First-principles data

We ran PET-MAD-S 1.6 (machine-learned potential) on PbGe5Si10 [P1, No. 1] and found that its incompressibility is 76 GPa.
We ran r2SCAN on CsLiNb2O6 [P4/mmm, No. 123] and found that its volumetric mass density is 5.356 g/cc, its mean NN distance is 2.175 Å, its cell parameter a is 5.707 Å, its unit cell dimension c is 4.015 Å and its average distance from the Li site to its 12 nearest neighbors is 2.815 Å.
We ran LDA on Ti4CrC5 [R-3m, No. 166] and found that its net magnetic moment μ is 0.01 Bohr magnetons per atom.
Experiment gives NiS (P63/mmc) a volume of 13.60 Å³/atom (diffraction). We ran PBEsol on hexagonal NiS and found that its volume is 12.8 Å³/atom.
When rhombohedral Sb [R-3m] (+1% biaxial strain in the (0001) plane) is calculated with LDA, the ΔE vs. the undeformed cell is 1.733 meV atom⁻¹ and the half-trace of the in-plane stress tensor (compression negative) is 1.001 GPa.
Measurements on unstrained ZnGeP2 (chalcopyrite, I-42d) find an electronic permittivity of 10.07 and a refractive index of 3.09. When chalcopyrite-type ZnGeP2 ([001] axis strained uniaxially by +0.5%) is calculated with PBEsol, the minimum optical phonon frequency ω_min at the Γ point (imaginary modes negative) is 92.89 cm⁻¹, the orientationally averaged electronic relative permittivity ε_r,∞ is 12.23 and the n_∞ (orientational average) is 3.497.
Experimentally, BN (hexagonal (layered), P63/mmc) has a smallest direct gap of 6.42 eV (film, 300 K, photocurrent excitation spectroscopy). We ran GW (G0W0@PBE) on h-BN [P63/mmc, No. 194] ((0001) biaxial strain, ε = -2%) and found that its calculated minimum direct band gap is 5.361 eV.
When unstrained InAs (F-43m) is measured, the band gap is 0.35 eV (298 K). When zinc-blende InAs [F-43m] (+2.25% biaxial strain in the (110) plane) is calculated with r2SCAN, the calculated VBM–CBM gap is 0.00 eV.